Simulation summary

At the HSE12s level, Pu2O2S (P-3m1) (+1.6% uniaxial strain along [0001]) shows a magnetic moment of 2.00 μ_B/atom. At the SOGGA level, L10 CoPt (shear strain of +3.38% between the [100] and [001] directions) shows a magnetic moment of 1.08 μ_B/atom. As measured, unstrained CoPt (P4/mmm) has a net moment of 1.2 μB/atom. According to DFT-PBEsol, tetragonal ZnV2O4 has a magnetic moment of 0.00 μ_B/atom. According to TM, MnPtPdNi5 (P4/mmm) has a magnetic moment of 0.90 μ_B/atom. At the DFT-HSE06 level, Cs2FeBrF6 (I4/mmm) (uniaxial strain ε = +1.2% along [110]) shows a magnetic moment of 0.50 μ_B/atom. According to HISS, Fe3RhPt2 (P3m1) has a magnetic moment of 1.94 μ_B/atom. At the DFT-r2SCAN level, Mn2Co3NiAu2N (Fmm2) (-0.75% (001) biaxial strain) shows a magnetic moment of 1.42 μ_B/atom. According to DFT-PBEsol, ErIrSi3 (I4mm) (uniaxial strain ε = -0.8% along [001]) has a magnetic moment of 0.50 μ_B/atom.